HgZnS2 (P3m1), +3% uniaxial strain along [11-20] by DFT (PBEsol) → calculated minimum vertical band gap 0.336 eV
cubic aluminum monophosphide by DFT (PBEsol) → K0 87 GPa; vs observed: bulk modulus 95 GPa
LaLuTe6, 2D sheet, biaxial strain ε∥ = +1.2% by DFT (PBEsol) (remark: doubtful) → density of states within about 0.2 eV of the Fermi energy 0.279 states/eV per atom
Fe23B3C3 (R3m) by DFT (PBE) → volume per atom 10 A^3/atom
orthorhombic sodium borofluoride, +1% equibiaxial strain in (100), other strain components zero by DFT (PBEsol) → E_strained − E_unstrained 0.189 meV atom⁻¹, average in-plane stress (tensile positive) 0.577 GPa
Nb2KRbO6 (P4/mmm), +1.6% uniaxial deformation along [001], cell otherwise fixed by DFT (PBE) → calculated bandgap 1.4 eV
ScZnAlO4 (R3m), -2% biaxial strain in the (0001) plane by PW91 → volume per atom 11 A^3/atom
anatase titanium(IV) oxide by DFT (PBE) → volume per atom 12 A^3/atom; vs observed: volume 12.01 Å³/atom (diffraction)
Pb3CaBa2O9 (P-3m1) by hybrid DFT (HSE06) → calculated bandgap 0.0 eV
Cr4CN3 (Pm-3m), 7.5 GPa by LDA (VWN) → net magnetization 0.6 μB per atom
Ni4Co3Ge4 (P3m1) by AM05 → density of states within about 0.4 eV of the Fermi energy 0.835 states/eV per atom
SnCdSi2O6 (C2/c), (001)-plane biaxial strain: -2.4% by DFT (r2SCAN) → calculated bandgap 3.6 eV
NaKH2S2 (Pm), (001)-plane biaxial strain: -0.5% by HSE06@PBE → calculated bandgap 3.9 eV
Ir5Ce (P6/mmm), 5 GPa by MACE-MPA-0 (machine-learned potential) → volume per atom 17 A^3/atom; vs observed: Ir5Ce (P6/mmm) at ambient pressure: volume 17.43 Å³/atom (diffraction)
WRuO5 (I4mm) by DFT (PBE) → density of states within about 0.2 eV of the Fermi energy 0.520 states/eV per atom, spin polarization P close to the Fermi level -21.93 %, highest spin moment of any atom 0.747 μB
VNiCa2O6 (P4/mmm) by DFT (PBE) → volume per atom 11 A^3/atom
Al2In2YN5 (Cm), under uniaxial strain of +1% in the [010] direction by DFT (PBE) → cell length a 11.40 angstrom, lattice constant b 3.432 angstrom, lattice parameter c 8.406 angstrom, theoretical density 5.221 g cm⁻³, mean distance to the closest neighbouring atom 1.999 angstrom, shortest Al–X distance (X in the first shell) 1.897 angstrom
MnCdCl4, 2D sheet, biaxial strain ε∥ = +3.6% by DFT (PBEsol) → net magnetization 0.8 μB per atom
Mn2SSe (P3m1), cell parameters taken from Zn2SSe by DFT (PBEsol) → mean distance to the closest neighbouring atom 2.347 angstrom, mean distance between the manganese site and the 4 closest atoms 2.383 angstrom
In2TeSe (R3m) by DFT (LDA) → lowest zone-center optical phonon frequency (negative if imaginary) 36.30 1/cm
Pt4Ge3Si3 (P-6m2), under uniaxial strain of +1% in the [11-20] direction by DFT (r2SCAN) → density of states within about 0.2 eV of the Fermi energy 0.319 states/eV per atom, E_strained − E_unstrained 0.361 meV atom⁻¹, uniaxial stress (tension positive) 0.806 GPa
Bi3SbS6, 2D sheet by HSE06+D3(BJ) → calculated bandgap 1.5 eV
Nb2Se3Te, 2D sheet by DFT (PBE) → density of states within about 0.2 eV of the Fermi energy 0.883 states/eV per atom
Mg3Ag (P63/mmc) by DFT (PBE) → calculated bandgap 0.0 eV; vs observed: Mg3Ag (phase not stated): band gap 0 eV (metallic, no gap)